{"formula": "orthorhombic Ag2CrO4", "sg": "Pnma, orthorhombic", "xc": "optB88-vdW", "enthalpy of formation [eV atom⁻¹]": -1.25, "measured": "formation enthalpy = -712 kJ/mol (298 K)"}
{"formula": "monoclinic TiS3", "sg": "P2_1/m, monoclinic", "xc": "PBEsol", "enthalpy of formation [eV atom⁻¹]": -1.06}
{"formula": "α-NaFeO2-type KBiSe2", "xc": "r2SCAN0", "enthalpy of formation [eV atom⁻¹]": -0.92}
{"formula": "L12 PdCu3", "sg": "Pm-3m", "xc": "SCAN", "enthalpy of formation [eV atom⁻¹]": -0.10}
{"formula": "Na2Ti2As2O", "sg": "I4/mmm", "xc": "HSE06+D3", "enthalpy of formation [eV atom⁻¹]": -1.41}
{"formula": "empressite (AgTe)", "xc": "rVV10", "remark": "it relaxed far from the starting structure", "enthalpy of formation [eV atom⁻¹]": 0.00}
{"formula": "tetragonal PtS", "xc": "rev-vdW-DF2", "enthalpy of formation [eV atom⁻¹]": -0.43, "measured": "formation enthalpy = -0.4306 eV/atom (298 K)"}
{"formula": "1T-ZrS2", "sg": "P-3m1", "xc": "BLYP", "remark": "it relaxed far from the starting structure", "enthalpy of formation [eV atom⁻¹]": -1.66, "measured": "formation enthalpy = -135.3 kcal/mol (298 K)"}
{"formula": "Heusler Ni2VGa", "xc": "r2SCAN-L", "enthalpy of formation [eV atom⁻¹]": -0.27}
{"formula": "orthorhombic NaSc(SeO3)2", "sg": "Pnma, orthorhombic", "xc": "r2SCAN+rVV10", "enthalpy of formation [eV atom⁻¹]": -1.91}
{"formula": "CdCl2-type NiCl2", "sg": "R-3m", "xc": "rVV10", "enthalpy of formation [eV atom⁻¹]": -0.84, "measured": "formation enthalpy = -305.5 kJ/mol (CdCl2 type)"}
{"formula": "α-Zn3P2", "sg": "P4_2/nmc, tetragonal", "xc": "AM05", "enthalpy of formation [eV atom⁻¹]": -0.17, "measured": "formation enthalpy = -173 kJ/mol (give or take 0.022, from black phosphorus, at 298 K, from electromotive forces of galvanic cells)"}
{"formula": "Ca4Al6WO16", "sg": "I-43m", "xc": "BEEF-vdW", "enthalpy of formation [eV atom⁻¹]": -3.00}
{"formula": "calcite-type CoCO3", "xc": "PBE", "enthalpy of formation [eV atom⁻¹]": -1.09, "measured": "formation enthalpy = -172.39 kcal/mol (298 K)"}
{"formula": "villiaumite (NaF)", "xc": "PBE+D3", "enthalpy of formation [eV atom⁻¹]": -2.80, "measured": "formation enthalpy = -136.3 kcal/mol (NaCl structure, 298 K)"}
{"formula": "full-Heusler Ru2VSi", "xc": "SCAN", "enthalpy of formation [eV atom⁻¹]": -0.70}